PBE predicts that the copper calcium oxide Cu$_{2}$CaO$_{2}$ in I4$_{1}$/amd (remark: doubtful) has a hole effective mass (harmonic mean over directions) of 0.628 m_e.
PBE+U gives the lithium platinum vanadium oxide LiPtVO$_{4}$ in Imma a ΔE$_{f}$ of -1.91 eV per atom.
PBEsol predicts that Ba2TaZrO6 in P4/mmm (at 7.5 GPa) has a calculated band gap of 0.00 eV.
Measurements on NiFe (P4/mmm) at ambient pressure find a volume of 11.49 Å³/atom (diffraction). PBE gives L10 NiFe in P4/mmm (at 3 GPa) a cell volume per atom of 11.2 Å³/atom.
rev-vdW-DF2 predicts that WNbS$_{2}$Te$_{2}$ in P$\bar{6}$m2 has a ΔE$_{f}$ of -0.56 eV per atom.
PET-OMat-S (machine-learned potential) gives the iron cobalt sulfide FeCoS$_{2}$ in R$\bar{3}$m a softest optical mode frequency at q = 0 (negative if unstable) of 72.30 cm^-1.
LDA predicts that ordered Sn$_{0.5}$Ge$_{0.5}$Te in Pmn2$_{1}$ (at 2 GPa) has a DOS at the Fermi level of 0.067 states/eV per atom.
PBEsol gives an ultrathin sheet of indium gallium bismuth sulfide In$_{2}$GaBi$_{3}$S$_{9}$ an out-of-plane distance between the outermost atoms of 6.252 Å, an a-axis length of 6.647 Å and a mean distance d$_{avg}$ of the 6 nearest atoms from the Bi site of 2.808 Å.
LDA gives ordered AlTe$_{0.5}$Se$_{0.5}$ in R3m a cell volume per atom of 27.0 Å³/atom.
PBEsol gives SnCO4 in C2/m a softest optical mode frequency at q = 0 (negative if unstable) of -296.6 cm^-1.
PBE0 gives ordered Sn$_{0.5}$Ge$_{0.5}$ in P6$_{3}$mc a calculated band gap of 0.27 eV.
PBE gives ScSn$_{2}$ intermetallic in I4$_{1}$/amd a D(E) averaged from about 0.4 eV below to about 0.4 eV above E$_{F}$ of 0.499 states/eV per atom.
PBE+U gives ErGd2Rh13C2 in P6/mmm a ΔE$_{f}$ of -0.27 eV per atom.
r²SCAN predicts that ordered Hf$_{0.25}$Zr$_{0.75}$C in Pm$\bar{3}$m (under uniaxial strain of +1% in the [111] direction) has a D(E) averaged from about 0.2 eV below to about 0.2 eV above E$_{F}$ of 0.106 states/eV per atom, a strain energy per atom of 1.624 meV per atom and a uniaxial stress σ (positive in tension) of 4.162 GPa.
When InN (F-43m) is measured, the highest zone-centre phonon is 457 cm⁻¹ (film, Raman scattering). PBE predicts that cubic indium mononitride ((001) plane strained biaxially by -0.8%) (remark: without LO-TO splitting) has a highest phonon wavenumber at q = 0 (without LO–TO splitting) of 443 cm^-1.
PET-OMAD-S (machine-learned potential) gives GeSi$_{3}$C$_{3}$Sn in Cm ((001) biaxial strain, ε$_{∥}$ = +2.25%, ε$_{⊥}$ = 0) a strain energy per atom of 13.94 meV per atom and an average in-plane stress (tensile positive) of 6.777 GPa.
Experimentally, HfSi (Pnma) has a formation enthalpy of -142.26 kJ/mol. PBE predicts that hafnium monosilicide in Cmcm has a ΔE$_{f}$ of -0.44 eV per atom.
r²SCAN predicts that ordered In$_{0.5}$Al$_{0.5}$Sb in P3m1 (under uniaxial strain of +1.5% in the [11$\bar{2}$0] direction) has a strain energy per atom of 1.595 meV per atom and a uniaxial stress σ (positive in tension) of 1.052 GPa.
LDA predicts that the cobalt germanide Co$_{7}$Ge$_{4}$ in P$\bar{6}$m2 ((0001) plane strained biaxially by +1.5%) has a cell volume per atom of 11.7 Å³/atom.
Experimentally, unstrained C (diamond, Fd-3m) has a hole mass of 1.1 m_e (300 K). rSCAN predicts that hexagonal diamond (carbon) ((0001) plane strained biaxially by +2%) has a hole effective mass (harmonic mean over directions) of 0.416 m_e, a strain energy per atom of 15.86 meV per atom and an average in-plane stress (tensile positive) of 24.78 GPa.
PBE+U gives Hf2ZrVO8 in Pmm2 a calculated band gap of 0.42 eV.
LDA gives MoSeTe in P$\bar{3}$m1 a ΔE$_{f}$ of -0.48 eV per atom.
PET-MAD-S 1.6 (machine-learned potential) gives the scandium tantalum phosphide ScTaP$_{2}$ in P$\bar{6}$m2 (ordered, space group P$\bar{6}$m2, 5% unlike pairs) a ΔE$_{f}$ of -1.17 eV per atom.
HSE06 predicts that TiSiC2 in P63mc has a calculated band gap of 1.71 eV.